{"formula": "hexagonal cobalt monosilicide (CoSi)", "sg": "P63/mmc", "xc": "DFT (PBEsol)", "cell volume per atom [Å³ per atom]": 12}
{"formula": "orthorhombic NaAlAsI", "sg": "Fmmm", "case": "ε_biax = -1% in the (010) plane", "xc": "HSE06@PBE", "theoretical band gap [eV]": 1.9}
{"formula": "orthorhombic zinc silicon nitride", "case": "ε_biax = -1% in the (010) plane", "xc": "DFT (PBE)", "cell volume per atom [Å³ per atom]": 10}
{"formula": "Ba2STe", "sg": "R-3m", "case": "+1.5% biaxial strain in the (0001) plane", "xc": "r2SCAN meta-GGA", "unit cell dimension a [Å]": 4.822, "unit cell dimension c [Å]": 23.12, "crystal density [g cm⁻³]": 4.647, "average nearest-neighbor distance [Å]": 3.339, "minimum distance from S to its nearest neighbors [Å]": 3.288, "longest S–neighbour distance in the first coordination sphere [Å]": 3.288}
{"formula": "rhombohedral CoNi2Al", "sg": "R-3m", "case": "at the lattice parameters of CoCu2Al", "xc": "r2SCAN+rVV10", "net magnetic moment μ [Bohr magnetons per atom]": 0.7}
{"formula": "rhombohedral HfCrNO", "sg": "R3m", "xc": "DFT (PBE)", "DOS within ~0.2 eV of E_F [states/eV per atom]": 0.421, "mean Fermi speed [10⁵ m/s]": 2.539, "spin polarisation near the Fermi level [%]": -87.55, "largest on-site spin moment [Bohr magnetons]": 1.238}
{"formula": "monoclinic MnCoAs4", "sg": "P2/m", "case": "ε_biax = +1% in the (001) plane", "xc": "DFT-LDA", "net magnetic moment μ [Bohr magnetons per atom]": 0.1}
{"formula": "LaTiGa4", "sg": "P6/mmm", "xc": "PET-OMat-S (machine-learned potential)", "shear modulus (VRH average) [GPa]": 37.62, "Hill-averaged Young's modulus [GPa]": 96.91, "elastic stiffness constant C11 [GPa]": 115.1, "elastic stiffness constant C12 [GPa]": 58.58, "elastic stiffness constant C13 [GPa]": 61.48, "elastic stiffness constant C33 [GPa]": 94.92}
{"formula": "tetragonal SrCaTa2O6", "sg": "I-42m", "case": "at the lattice parameters of SrCaRu2O6", "xc": "DFT (PBE)", "DOS within ~0.2 eV of E_F [states/eV per atom]": 0.271}
{"formula": "tetragonal Hf3ZrC2N2", "sg": "I4/mmm", "case": "(001)-plane biaxial strain: -2.25%, cell clamped out of plane", "xc": "r2SCAN meta-GGA", "DOS within ~0.2 eV of E_F [states/eV per atom]": 0.202, "strain energy per atom [meV per atom]": 28.70, "mean in-plane stress σ_∥ (positive = tensile) [GPa]": -17.70}
{"formula": "rhombohedral ordered Zr0.2Ti0.8N", "sg": "R-3m", "xc": "AM05", "remark": "doubtful: it includes the strain energy of another functional's geometry", "formation energy [eV/atom]": -2.0}
{"formula": "monoclinic Na2Sb2TeSe3", "sg": "Pm", "case": "ε_biax = -3% in the (001) plane", "xc": "DFT (PBEsol)", "theoretical minimum vertical band gap [eV]": 1.097}
{"formula": "AlBC", "sg": "P-6m2", "xc": "DFT (PBEsol)", "DOS within ~0.2 eV of E_F [states/eV per atom]": 0.183, "mean Fermi speed [10⁵ m/s]": 10.10}
{"formula": "hexagonal close-packed lithium metal", "measured": "Li (Im-3m): plasma energy 6.4 eV (Drude fit to optical data)", "xc": "DFT (PBE)", "DOS within ~0.2 eV of E_F [states/eV per atom]": 0.487, "isotropically averaged Drude plasma energy [eV]": 6.559, "intraband plasma energy for polarisation parallel to the basal plane [eV]": 6.519, "intraband plasma energy for polarisation parallel to the c axis [eV]": 6.637, "orientation-averaged ρλ product [10⁻¹⁶ Ω m²]": 9.567, "ρλ perpendicular to the c-axis [10⁻¹⁶ Ω m²]": 9.584}
{"formula": "hexagonal Ge2SiC", "sg": "P-6m2", "case": "P = 0.5 GPa", "xc": "r2SCAN+D3(BJ)", "dilatation ΔV/V [%]": -4.175}
{"formula": "trigonal ScCu2InO4", "sg": "P-3m1", "xc": "DFT-LDA", "elastic stiffness constant C33 [GPa]": 400.7, "elastic stiffness constant C44 [GPa]": 18.08, "Poisson's ratio ν_H in the Hill approximation": 0.373, "longitudinal acoustic velocity (polycrystalline average) [km/s]": 6.080, "polycrystalline transverse sound velocity [km/s]": 2.736, "Debye temperature (elastic) [K]": 393.3}
{"formula": "tetragonal ordered SrIn0.8Al0.2", "sg": "P4/mmm", "xc": "DFT (PBEsol)", "remark": "without LO-TO splitting", "maximum zone-center phonon frequency (no LO-TO splitting) [cm⁻¹]": 181}
{"formula": "α-quartz-type GaAsO4", "sg": "P3121", "case": "+1.6% biaxial strain in the (10-10) plane, other dimensions held", "xc": "DFT (PBEsol)", "theoretical band gap [eV]": 3.1}
{"formula": "WTiO4", "sg": "Cmmm", "case": "+3% uniaxial strain along [010]", "xc": "r2SCAN meta-GGA", "DOS within ~0.2 eV of E_F [states/eV per atom]": 0.569}
{"formula": "tetragonal Ta2NbC3", "sg": "I4/mmm", "xc": "DFT (PBEsol)", "cell volume per atom [Å³ per atom]": 11}
{"formula": "cubic Ba2PbSnO6", "sg": "Fm-3m", "xc": "DFT (PBE)", "remark": "doubtful", "shear modulus (VRH average) [GPa]": 72.97, "Hill-averaged Young's modulus [GPa]": 180.4, "elastic stiffness constant C11 [GPa]": 219.3, "elastic stiffness constant C12 [GPa]": 61.01, "elastic stiffness constant C44 [GPa]": 69.11, "Poisson's ratio ν_H in the Hill approximation": 0.236}
{"formula": "orthorhombic ordered Ge0.8Si0.2", "sg": "Imma", "case": "ε_biax = -1.5% in the (001) plane", "measured": "Ge0.8Si0.2 (hexagonal (lonsdaleite, 2H) random alloy, P63/mmc): band gap 0.57 eV (nanostructure, 4 K, photoluminescence)", "xc": "SCAN", "theoretical minimum vertical band gap [eV]": 0.509}
{"formula": "trigonal InGaAlSb3", "sg": "P3m1", "xc": "MACE-MPA-0 (machine-learned potential)", "lowest optical-branch frequency at the BZ center (negative for an imaginary mode) [cm⁻¹]": 38.41}
{"formula": "tetragonal AuSbZr2O6", "sg": "P4/mmm", "xc": "DFT (PBEsol)", "unit cell dimension a [Å]": 4.010, "unit cell dimension c [Å]": 8.347, "crystal density [g cm⁻³]": 7.388, "average nearest-neighbor distance [Å]": 2.189}
{"formula": "tetragonal tin carbide (SnC)", "sg": "I-4m2", "xc": "r2SCAN meta-GGA", "theoretical band gap [eV]": 0.0}
{"formula": "CdZn2SeTe2", "sg": "P3m1", "xc": "DFT (PBEsol)", "cell volume per atom [Å³ per atom]": 28}
{"formula": "tetragonal La2ScAlO6", "sg": "P4/mmm", "case": "P = 2 GPa", "xc": "r2SCAN meta-GGA", "theoretical band gap [eV]": 3.4}
{"formula": "SrAl2SnO6", "sg": "R32", "xc": "r2SCAN meta-GGA", "cell volume per atom [Å³ per atom]": 10}
{"formula": "rhombohedral CoCu3", "sg": "R-3m", "case": "(11-20)-plane biaxial strain: -4.5%, cell clamped out of plane", "xc": "vdW-DF2", "net magnetic moment μ [Bohr magnetons per atom]": 0.4}
{"formula": "rhombohedral MgScGaO4", "sg": "R3m", "xc": "DFT (PBEsol)", "theoretical band gap [eV]": 3.2}
{"formula": "monoclinic Na2GaAlO4", "sg": "C2/m", "xc": "HSE06@PBE", "theoretical minimum vertical band gap [eV]": 5.784}
{"formula": "MnP-type nickel monosilicide", "sg": "Pnma", "measured": "formation enthalpy -20.5 kcal/mol, or -0.444 eV/atom (298 K)", "xc": "DFT (PBEsol)", "remark": "doubtful: it includes the strain energy of another functional's geometry", "formation energy [eV/atom]": -0.6}